Formula  Space group  lab value  Theory  B0 [GPa]
rhombohedral B2PN  R3m  -  DFT-LDA  233
perovskite KZnF3  Pm-3m  bulk modulus 80 GPa (adiabatic)  GGA-PBEsol  81
tetragonal Zr2TiAg  P42/mmc  -  GGA-PBEsol  116
tetragonal CdHg2ZnTe4  P-4m2  -  Stillinger-Weber (force field)  45
rhombohedral Li4PbSb2  R-3m  -  GGA-PBEsol  34
trigonal Ba2SrS3  P-3m1  -  MACE-MPA-0 (machine-learned potential)  44
tetragonal SrCaLa2Au  P4/mmm  -  GGA-PBEsol  33
Ag2ZnSiSTe3  Cm  -  PET-MAD-S 1.6 (machine-learned potential)  48